Computed values

DFT (LDA) predicts that a sheet of Bi2Te2Se (+2% biaxial strain in its plane) has a calculated band gap of 0.77 eV. DFT (PBEsol) gives AlIn₃P₄ (aluminum indium phosphide) (#215) a calculated band gap of 1.20 eV. In the lab, AlIn3P4 (alloy, P63mc) shows a band gap of 2.05 eV (nanostructure, 300 K, cathodoluminescence). hybrid DFT (HSE06) predicts that Ga₂AlAs₃ (gallium aluminum arsenide) (#156) has a calculated band gap of 1.50 eV. DFT (r2SCAN) predicts that IrCoNiSi₆ (iridium cobalt nickel silicide) (#107) has a calculated band gap of 0.00 eV. HSE06@PBE gives Hf₄ZrSe₁₀ (hafnium zirconium selenide) (#164) a calculated band gap of 1.20 eV. DFT (r2SCAN) predicts that brannerite cadmium metavanadate has a calculated band gap of 2.39 eV. hybrid DFT (HSE06) predicts that ZrSiTe (P4/nmm) (-3% uniaxial strain along [110], other dimensions held) has a calculated band gap of 0.00 eV. hybrid DFT (HSE06) gives Sn₂GeSi (#115) a calculated band gap of 0.58 eV. hybrid DFT (HSE06) gives cubic boron monoarsenide (#216) (under an applied pressure of 3 GPa) a calculated band gap of 1.84 eV. As measured, BAs (cubic, F-43m) at ambient pressure has a band gap of 1.81 eV. DFT (PBE) predicts that KLaSn₂O₆ (potassium lanthanum tin oxide) (#123) (under an applied pressure of 5 GPa) has a calculated band gap of 1.89 eV. GW (G₀W₀@PBE) gives HfTi₂SiO₈ (#25) a calculated band gap of 3.67 eV. GLLB-SC predicts that a sheet of Zr3S5Te has a calculated band gap of 0.49 eV. HSE06+D3(BJ) gives a two-dimensional crystal of Bi₃SbSe₆ a calculated band gap of 1.25 eV. DFT (PBEsol) predicts that IrRu3 (R-3m) has a calculated band gap of 0.00 eV. DFT (PBEsol) predicts that Ta₃NbSe₁₆I₂ (#22) has a calculated band gap of 0.19 eV. HSE06@PBE predicts that MgZn₃O₄ (magnesium zinc oxide) (#121) ((001) in-plane biaxial strain of +1.5%, no out-of-plane cell relaxation) has a calculated band gap of 2.87 eV. As measured, MgZn3O4 (alloy, P63mc) has a band gap of 3.83 eV (film, optical absorption). hybrid DFT (HSE06) predicts that Zn₂SeTe (#160) has a calculated band gap of 1.58 eV. Experiment gives ZnSe0.5Te0.5 (alloy, F-43m) a band gap of 2.3 eV. WC predicts that In₃AlAs₄ (indium aluminum arsenide) (#8) has a calculated band gap of 0.21 eV. DFT (PBE) predicts that Sc₂InAlN₄ (scandium indium aluminum nitride) (#47) has a calculated band gap of 0.90 eV. DFT (PBEsol) gives CsSnClIBr (#123) (uniaxial strain ∥ [100]: -2.4%) (remark: doubtful: the gap is so narrow that the bands may be crossed or inverted) a calculated band gap of 0.03 eV. HSE06@PBE gives hafnium zirconate (#115) (+0.75% isotropic strain within the (001) plane) a calculated band gap of 6.19 eV. DFT (LDA) gives Ba₂PSbSe₆ (#225) a calculated band gap of 0.00 eV. DFT (PBEsol) predicts that CSi₅ (#187) (+1% isotropic strain within the (0001) plane) has a calculated band gap of 0.00 eV. DFT (LDA) gives YAuO2 (P63/mmc) (-1.5% biaxial strain in the (0001) plane) a calculated band gap of 2.56 eV. WC predicts that SnSi₅ (tin silicide) (#11) (+1% isotropic strain within the (001) plane) has a calculated band gap of 0.23 eV. DFT (PBE) predicts that CaGa₂As₂ (calcium gallium arsenide) (#166) (uniaxial strain ∥ [112̄0]: -1%) has a calculated band gap of 0.00 eV. DFT (PBEsol) gives MoCrO₆ (molybdenum chromium oxide) (#38) a calculated band gap of 1.39 eV. r²SCAN+rVV10 gives ScIrSi3 (I4mm) (+3% uniaxial strain along [110]) a calculated band gap of 0.00 eV. DFT (PBEsol) gives La₂AuAl₃Si₃ (lanthanum gold aluminum silicide) (#38) (under an applied pressure of 1 GPa) a calculated band gap of 0.00 eV. DFT (r2SCAN) predicts that SnPbSeTe (#123) (uniaxial strain ∥ [001]: -1.5%) has a calculated band gap of 0.00 eV. DFT (PBE) gives ZrWGa6 (C2/m) (-2% biaxial strain in the (010) plane) a calculated band gap of 0.00 eV. HSE06@PBE gives CaMgF4 (Cmmm) (+1.2% uniaxial strain along [100]) a calculated band gap of 8.86 eV.